Within GLLB-SC, rhombohedral GaInO3 (space group R-3) ((0001) biaxial strain, ε = -0.5%) is found to have a calculated energy gap of 3.8 eV. In the lab, unstrained GaInO3 (β-Ga2O3 type, C2/m) shows a band gap of 3.3 eV (approximate).
Within PBE+D3(BJ), zinc-blende InP (space group F-43m) is found to have a calculated energy gap of 0.6 eV. In experiments on it, the band gap is 1.3 eV (300 K).
rhombohedral B6N5P (space group R3) was studied in GLLB-SC, where its calculated energy gap equals 5.5 eV.
Within r²SCANh, tetragonal Sr4As2O (space group I4/mmm) is found to have a calculated energy gap of 2.1 eV.
orthorhombic ordered Hf0.5Zr0.25Ti0.25O2 (space group Pmm2) ((001) biaxial strain, ε = +2%) was studied in DFT (PBE), where its calculated energy gap equals 3.3 eV.
alpha-Zn3P2 ((001) biaxial strain, ε = +1%) was studied in rSCAN, where its calculated energy gap equals 0.5 eV. Experimentally, unstrained Zn3P2 (P42/nmc) has a band gap of 1.51 eV (300 K).
A 2D sheet of ordered W0.5Mo0.5Se1.5Te0.5 was studied in DFT (PBEsol), where its calculated energy gap equals 1.3 eV.
Within GLLB-SC, a sheet of InGaSe2 (+1% biaxial strain in its plane) is found to have a calculated energy gap of 2.7 eV.
monoclinic GaCoNa2O4 (space group C2/m) was studied in LDA+U, where its calculated energy gap equals 2.4 eV.
Within RPBE+U, HgBa2MnO4 (space group P4/mmm) is found to have a calculated energy gap of 0.0 eV.
Within DFT (PBEsol), TiGe (space group P63/mmc) (started as NiAs type) is found to have a calculated energy gap of 0.0 eV.
Within HSE06@PBE, demicheleite-(Cl) (BiSCl) (ε = +4.5% along [001], all other strain components zero) is found to have a calculated energy gap of 2.6 eV. In experiments on unstrained BiSCl (Pnma), the band gap is 1.89 eV (experimental value quoted from Springer Materials).